DFT results

compound & symmetry & case & functional & remark & result & experimental value \\
\hline
Ag3HfF7 & Cm & - & LC-ωPBE & - & lowest zone-centre optic mode frequency (negative when imaginary) 16.73 cm^-1 & - \\
B2 nickel monoaluminide & Pm-3m & +2% strain along the [110] axis, no transverse cell relaxation & DFT-r2SCAN & - & electronic density of states near the Fermi level (within about 0.2 eV) 0.414 states/eV per atom; mean Fermi velocity ⟨vF⟩ 7.031 10⁵ m/s; energy difference ΔE with respect to the unstrained lattice 4.789 meV atom⁻¹; uniaxial stress σ (positive in tension) 6.357 GPa & - \\
RbBeAs & P-6m2 & - & DFT-HSE06 & - & elastic stiffness coefficient c13 6.56 GPa; elastic stiffness coefficient c33 73.39 GPa; elastic stiffness coefficient c44 17.74 GPa; Poisson's ratio (Voigt–Reuss–Hill average) 0.200; longitudinal wave velocity of the polycrystalline aggregate 4.587 km s⁻¹; polycrystalline transverse sound velocity 2.809 km s⁻¹ & - \\
Hg2Zn2Se3Te & C2 & - & MACE-MPA-0 (machine-learned potential) & - & modulus of rigidity (Hill average) 16.91 GPa; Young's modulus E in the Hill approximation 44.95 GPa; Poisson's ratio (Voigt–Reuss–Hill average) 0.329; longitudinal wave velocity of the polycrystalline aggregate 3.187 km s⁻¹; polycrystalline transverse sound velocity 1.610 km s⁻¹; Debye temperature from elastic constants 175.9 K & - \\
Y2Ir2Cu & Immm & - & N12 & - & cell volume per atom 19 A^3/atom & - \\
Bi2Si2O7 & C2/m & - & MACE-MPA-0 (machine-learned potential) & without LO-TO splitting & ω_max(Γ) 1017 cm^-1 & - \\
beryllium oxide (BeO) & Pm-3n & under 10 GPa pressure & Tersoff (force field) & - & cell volume per atom 9 A^3/atom & BeO (P63mc) at ambient pressure: volume = 6.90 Å³/atom (diffraction) \\
La2Pt2Hg & Immm & on the lattice of La2Pt2Zn & SevenNet-0 (machine-learned potential) & doubtful: it relaxed to a cell whose proportions differ from the given one's by over 8%; without LO-TO splitting & ω_max(Γ) 148 cm^-1 & - \\